First-principles data

We ran r2SCAN on inverse perovskite InNSc3 and found that its cell volume per atom is 17.7 Å3/atom. Experimentally, it has a volume of 17.60 Å³/atom (diffraction).